Computed values

cubic GaPdRuZn (space group F-43m) by PBEsol+DMFT → highest long-lived on-site d-electron moment in the paramagnetic (PM) phase 0.111 Bohr magnetons, maximum instantaneous local moment of a d shell 1.408 Bohr magnetons, quasiparticle mass renormalization 1.185
hexagonal P$_{3}$W$_{2}$ (space group P-6m2) by RPA@r2SCAN → formation energy from the elements -0.37 eV atom⁻¹
tetragonal B$_{2}$CS (space group I-42d) by HLE16 → hole eff. mass (directional harmonic avg.) 0.366 mₑ
ZnMoO4 (space group I41/a) by RPA@r2SCAN → formation energy from the elements -1.80 eV atom⁻¹; vs measured: ZnMoO4 (P-1): formation enthalpy = -1139.7 kJ/mol
hexagonal BiCa$_{3}$N (space group P6$_{3}$/mmc) by PET-MAD-S 1.6 (machine-learned potential) (remark: without LO-TO splitting) → ω$_{max}$(Γ) 605 cm-1
rhombohedral AgBaCuSi (space group R3m) by vdW-DF → formation energy from the elements -0.22 eV atom⁻¹
orthorhombic Si$_{2}$Ta (space group Cmcm) by PBEsol → room-temperature resistivity 37.6 μΩ cm; vs measured: Si2Ta (P6222): resistivity = 46 μΩ cm
tetragonal At$_{2}$Cs$_{2}$Na$_{2}$O (space group I4/mmm) by r2SCAN+D3(BJ) (remark: doubtful) → hole eff. mass (directional harmonic avg.) 1.851 mₑ
tetragonal CuZn$_{3}$ (space group I4/mmm) by HSE06 → formation energy from the elements -0.05 eV atom⁻¹; vs measured: CuZn3 (phase not stated): formation enthalpy = -33.5 kJ/mol (298 K)
monoclinic FeNi$_{2}$Te$_{4}$ (space group C2/m), (001) plane strained biaxially by +3% by r2SCAN → lattice parameter along the a axis 12.86 Å, b 4.015 Å, lattice parameter c 6.563 Å, calculated density 7.817 g cm⁻³, avg. NN distance r$_{NN}$ 2.577 Å, smallest first-neighbour distance of iron 2.577 Å
monoclinic Br$_{2}$Cl$_{4}$CsInMg (space group C2) by PBEsol → bulk modulus 16 GPa
orthorhombic InMg$_{2}$Zn (space group Cmmm) by PET-OMat-S (machine-learned potential) (remark: without LO-TO splitting) → ω$_{max}$(Γ) 258 cm-1
GaAlB2Sb4 (space group Cm) by r2SCAN (remark: without LO-TO splitting) → ω$_{max}$(Γ) 552 cm-1
Mn2CoSn (space group F-43m) by PBEsol (remark: doubtful) → magnetic moment 0.75 μB/atom; vs measured: saturation moment per atom = 0.745 μB (polycrystal, 5 K, SQUID)
L21 AlCu$_{2}$Ti, +3% [110] uniaxial strain by HSE06 → lowest zone-center optical phonon frequency (negative if imaginary) 135.3 cm-1
D022-Al$_{3}$Mg by HSE06 → V/N 17.7 Å³/atom
tetragonal AgO$_{2}$Rb$_{5}$Te (space group P4/mmm) by r2SCAN+D4 → ω$_{max}$(Γ) of the simulation cell 524.7 cm-1
rhombohedral CdIn$_{4}$P$_{4}$Se (space group R3m), [1-100]–[11-20] shear strain: +1.2% by HSE06 → avg. NN distance r$_{NN}$ 2.551 Å, smallest first-neighbour distance of phosphorus 2.516 Å, maximum distance from P to its first-shell neighbors 2.577 Å
TiMo5Ge2 (space group P-4m2) by LDA → DOS within ~0.2 eV of E$_{F}$ 0.454 states/eV per atom
FH$_{4}$N-III by LDA → calculated smallest direct gap 7.219 eV
hexagonal InLaO$_{3}$ (space group P6$_{3}$/mmc), -3% [11-20] uniaxial strain by r2SCAN+SOC → energy relative to the unstrained structure 6.175 meV atom⁻¹, longitudinal stress in uniaxial tension (+) or compression (−) -4.190 GPa
tetragonal In$_{2}$LiS$_{2}$Sb (space group I-4m2) by PET-OMat-S (machine-learned potential) → lowest zone-center optical phonon frequency (negative if imaginary) 35.34 cm-1, Tr(κ$_{L}$)/3 at 300 K 6.391 W m⁻¹ K⁻¹, κ$_{L}$ (⊥ c, 300 K) 8.064 W m⁻¹ K⁻¹, mean κ$_{lat}$ of the monoisotopic crystal at T = 300 K 6.413 W m⁻¹ K⁻¹
hexagonal GaHf$_{4}$N$_{2}$Zn (space group P-6m2) by SevenNet-0 (machine-learned potential) → stiffness matrix element C44 53.69 GPa, Poisson's ratio (Voigt–Reuss–Hill average) 0.325, longitudinal wave velocity of the polycrystalline aggregate 4.275 km s⁻¹, isotropic aggregate V$_{S}$ 2.178 km s⁻¹, Debye temperature from elastic wave velocities 290.2 K
Y3RhGa3Si2 (space group P-62m) by PBEsol → room-temperature resistivity 33.1 μΩ cm
orthorhombic NNi$_{2}$Si$_{2}$Sr (space group Fmmm) by vdW-DF3-opt1 → DOS within ~0.4 eV of E$_{F}$ 0.353 states/eV per atom
tetragonal BrInO$_{4}$Sb$_{2}$ (space group P4/mmm) by HSE06 → lowest zone-center optical phonon frequency (negative if imaginary) 52.96 cm-1
Mg3CuAl3Ge2 (space group P-62m) by revTPSS → V/N 17.0 Å³/atom
KSnSb (space group P3m1), on the lattice of RbSnSb by TM (remark: doubtful: the cell isn't fully relaxed) → calculated E$_{gap}$ 0.41 eV; vs measured: unstrained KSnSb (P63mc): optical gap = 0.54 eV (from a Tauc plot for an indirect gap, at an unstated temperature, by diffuse reflectance)
Mg2GeO4 (space group P-3m1) by DD-RSH-CAM → calculated E$_{gap}$ 7.72 eV; vs measured: Mg2GeO4 (spinel, Fd-3m): optical gap = 5.1 eV (film, spectroscopic ellipsometry)
orthorhombic AsAuS (space group Pnma) by PBEsol → bulk modulus 69 GPa
trigonal NiO$_{6}$SrTe (space group P312) by r2SCAN → static relative permittivity 9.9
orthorhombic Fe$_{4}$GeSi$_{3}$Y$_{2}$ (space group Amm2), +2.4% biaxial strain parallel to (001), zero out-of-plane strain by PBEsol (remark: without LO-TO splitting) → ω$_{max}$(Γ) 407 cm-1